Formula	Space group	System	Functional	Remark	Result	experiment
Nb4Rh4Sn3Sb	P-43m	+0.5% biaxial strain in the (111) plane	optB88-vdW	-	density of states within about 0.4 eV of the Fermi energy 0.915 states/eV per atom	-
Fe6Ni3SiGe2	Imm2	-	PET-OMat-S (machine-learned potential)	-	transverse acoustic velocity v_T in polycrystalline form 2.426 km s⁻¹; Debye characteristic temperature from elastic data 359.2 K	-
Nb3VZn2C2	P3m1	-	WC	doubtful: it includes the strain energy of another functional's geometry	formation energy -0.40 eV atom⁻¹	-
WSTe	R3m	at 0.5 GPa	rev-vdW-DF2	-	lowest optical phonon frequency at Γ (imaginary shown as negative) 151.2 cm-1; average lattice thermal conductivity at room temperature 28.42 W m⁻¹ K⁻¹; lattice thermal conductivity perpendicular to the c axis at room temperature 40.66 W m⁻¹ K⁻¹; c-axis lattice thermal conductivity at room temperature 3.954 W m⁻¹ K⁻¹; average lattice thermal conductivity of the isotopically pure crystal at room temperature 30.14 W m⁻¹ K⁻¹	-
InGaN2	P3m1	-	PBEsol on HSE06 bands+SOC	-	mean mobility of electrons over crystal directions at room temperature 1913 cm2/V·s; basal-plane component of the electron mobility tensor at room temperature 1801 cm2/V·s; mobility of electrons parallel to the c axis at room temperature 2136 cm2/V·s; electron mobility along the stress direction at room temperature 2136 cm2/V·s; average electron mobility perpendicular to the stress at room temperature 1801 cm2/V·s; isotropically averaged hole mobility (T = 300 K) 49.96 cm2/V·s	-
Cd2GeS4	I-42m	-	vdW-DF-cx	-	directionally averaged hole effective mass (harmonic mean) 0.853 mₑ	-
CaZnSi	C2/m	-	optB88-vdW	doubtful: it includes the strain energy of another functional's geometry	formation energy -0.44 eV atom⁻¹	-
Tl2LiIrCl6	I4/m	-	r2SCAN meta-GGA	-	Voigt–Reuss–Hill shear modulus 8.80 GPa; polycrystalline Young's modulus (Hill) 24.06 GPa; elastic constant C11 50.94 GPa; elastic constant C12 17.35 GPa; elastic constant C13 26.45 GPa	-
SrPdZn	P-6m2	-	PET-OMat-S (machine-learned potential)	-	incompressibility 47 GPa	-
WNi3In2	P4/mmm	-	SCAN+rVV10	-	calculated electronic band gap 0.00 eV	-
Sr2ZnAsBi	P2_1/m	-	GGA-PBEsol	-	atomic volume 30.9 Å3/atom	-
TiPdCuGa	F-43m	-	HSE06 hybrid DFT	-	calculated electronic band gap 0.00 eV	-
NbPt3	P4/mmm	on the lattice of MoPt3	GGA-PBEsol	-	density of states within about 0.2 eV of the Fermi energy 0.722 states/eV per atom; average electron speed at the Fermi level 6.079 10⁵ m/s	-
LaCo2SiAs	I4mm	-	PET-OMat-S (machine-learned potential)	-	incompressibility 109 GPa	-
GaAl2N3	P6_3mc	-0.5% biaxial strain in the (0001) plane	HSE03	-	calculated electronic band gap 4.36 eV	GaAl2N3 (alloy, P63mc): band gap = 4.87 eV (film, optical transmittance and reflectance)
orthorhombic yttrium indium oxide	-	-	MS1	-	calculated electronic band gap 3.20 eV	YInO3 (P63cm): band gap = 3.8 eV (powder, diffuse reflectance edge)